Calculated properties

DFT (PBEsol) gives ScAlN₂ (#166) (+2% uniaxial strain along [11-20]) a volume of 9.8 Å³ per atom. DFT (PBE) predicts that CsLiPb₂Cl₆ (#123) (at 6 GPa) has a change in volume of -18.84 %. CHGNet 0.3.0 (machine-learned potential) gives L21 Ni₂MnIn (remark: without LO-TO splitting) a highest zone-center phonon frequency of 138 cm⁻¹. DFT (PBEsol) gives Ba2ZrTiO6 (Pmm2) a longest distance from O to its first shell of neighbours of 2.120 Å. HSE06@PBE gives CdCl₂ (#166) (+2% uniaxial strain along [11-20], other dimensions held) a calculated band gap of 4.66 eV. Measurements on unstrained CdCl2 (R-3m) find a band gap of 6.4 eV (single crystal, near-normal-incidence reflectance). GLLB-SC predicts that Ge₄SSe₃ (#6) (remark: doubtful) has a hole mass (harmonic mean over directions) of 0.642 m_e. WC gives TaNbP₂ (#44) a formation energy of -1.06 eV per atom. DFT (PBE) predicts that chalcopyrite ZnSnAs₂ (at 3 GPa) has a lattice constant a of 5.842 Å, a lattice constant c of 11.74 Å, a density of 5.535 g/cm³, a mean distance to the nearest neighbour of 2.494 Å, a shortest distance from Sn to its first shell of neighbours of 2.622 Å and a longest distance from Sn to its first shell of neighbours of 2.622 Å. In experiments on ZnSnAs2 (I-42d) at ambient pressure, the density is 5.53 g/cm³ (298 K, pycnometry). In experiments on ZnSnAs2 (chalcopyrite, I-42d) at ambient pressure, a = 5.851, c = 11.704 Å (298 K). DFT (PBEsol) predicts that Hf2GeTiO8 (P-42m) has a density of 8.272 g/cm³, a mean distance to the nearest neighbour of 1.883 Å, a lattice constant a of 5.032 Å, a lattice constant c of 4.799 Å and a mean distance from the Ge site to its 8 nearest neighbours of 2.179 Å. PET-OMat-S+D3(BJ) (machine-learned potential) gives antifluorite Na₂S (#225) a shear modulus (Hill average) of 17.12 GPa, a Young's modulus (Hill average) of 44.07 GPa, an elastic constant C11 of 56.57 GPa, an elastic constant C12 of 23.47 GPa, an elastic constant C44 of 17.51 GPa and a Poisson's ratio (Hill average) of 0.287. Measurements on it find a C11 of 81.4 GPa (antifluorite), a C12 of 33.4 GPa (antifluorite) and a C44 of 21.3 GPa (antifluorite). r2SCAN meta-GGA gives MgTe (#194) (at 2 GPa) a calculated band gap of 1.23 eV. When MgTe (F-43m) at ambient pressure is measured, the band gap is 3.6 eV. MACE-MPA-0 (machine-learned potential) predicts that BeCaO₂ (#122) has a formation energy of -2.81 eV per atom. DFT (PBE) gives VW₂MoSe₈ (#187) a density of states within about 0.4 eV of the Fermi level of 0.155 states/eV per atom, a spin polarisation near the Fermi level of -24.99 % and a largest spin moment on one atom of 1.179 μB. DFT (PBE) gives Pb₂SSe (#166) (+0.75% biaxial strain in the (0001) plane) a volume of 28.8 Å³ per atom. DFT (PBEsol) gives a nanosheet of TaNBr a calculated band gap of 0.00 eV. r2SCAN meta-GGA gives NaAg₂ (#227) (remark: without LO-TO splitting) a highest zone-center phonon frequency of 214 cm⁻¹. SevenNet-l3i5 (machine-learned potential) predicts that HfZr₂GeO₈ (#38) has a formation energy of -2.82 eV per atom. SevenNet-l3i5 (machine-learned potential) predicts that Y₂Sc₅GaN₈ (#123) (+1% biaxial strain in the (001) plane) has a lowest optical phonon at the zone centre (negative if imaginary) of -117.3 cm⁻¹. DFT (PBE) predicts that TiSnS₄ (#74) (+1% uniaxial strain along [010]) has a longest distance from Ti to its first shell of neighbours of 2.491 Å and a mean transverse strain of -0.258 %. PBE0 gives Mo2SSeTe2 (P-6m2) (P-6m2 order with 0% unlike pairs) (remark: doubtful: it includes the strain energy of another functional's geometry) an energy relative to the P3m1 order of 2.928 meV/atom. r2SCAN meta-GGA gives PbSc₂B₂O₇ (#155) (+2% uniaxial strain along [0001]) a mean transverse strain of -0.708 %. revPBE gives a sheet of WTiSe3Te a density of states within about 0.2 eV of the Fermi level of 0.544 states/eV per atom. DFT (PBEsol) gives cubic PbTiO₃ (#221) (started as Pm-3m) a density of 8.373 g/cm³, a mean distance to the nearest neighbour of 2.121 Å, a lattice constant a of 3.917 Å and a shortest distance from Pb to another atom of 2.770 Å. Experiment gives PbTiO3 (Pm-3m) a = 3.961 Å (cubic perovskite). Experiment gives PbTiO3 (P4mm) a density of 7.9 g/cm³ (single crystal). HSE06 hybrid DFT gives cubic perovskite KNiF₃ (#221) (-3% biaxial strain in the (001) plane) a calculated band gap of 6.10 eV. Experiment gives unstrained KNiF3 (cubic perovskite, Pm-3m) a band gap of 6.2 eV (approximate value). rVV10 predicts that CoTi (#164) (on the lattice of CoAl) has a net magnetic moment of 0.66 μB per atom. WC gives GaAlN₂ (#123) (+1.6% biaxial strain in the (001) plane, other dimensions held) an energy relative to the unstrained cell of 7.053 meV/atom. DFT (PBEsol) predicts that Zn3As2 (Pn-3m) (remark: doubtful) has a density of states within about 0.2 eV of the Fermi level of 0.170 states/eV per atom. DFT (PBE) predicts that monoclinic CoGe (#12) (+3% shear strain between [010] and [100]) has a mean distance to the nearest neighbour of 2.382 Å, a shortest distance from Co to its first shell of neighbours of 2.357 Å and a longest distance from Co to its first shell of neighbours of 2.749 Å. DFT-LDA predicts that Mo₂S₃Se (#156) (+3% biaxial strain in the (0001) plane) (remark: doubtful: the gap is so narrow that the bands may be inverted) has a mean electron effective mass of 0.58 electron masses. MACE-MPA-0 (machine-learned potential) predicts that pyrochlore Lu2Ge2O7 (Fd-3m) has a volume of 11.0 Å³ per atom. As measured, Lu2Ge2O7 (P41212) has a volume of 12.57 Å³/atom (diffraction). DFT (PBE) predicts that Hf₂Zr₂NbN₅ (#139) (-2% biaxial strain in the (110) plane) has a strain normal to the (110) plane of 0.742 %. PET-OMAD-S (machine-learned potential) gives Pb₃S₂Se (#8) (remark: doubtful) a volume of 26.6 Å³ per atom.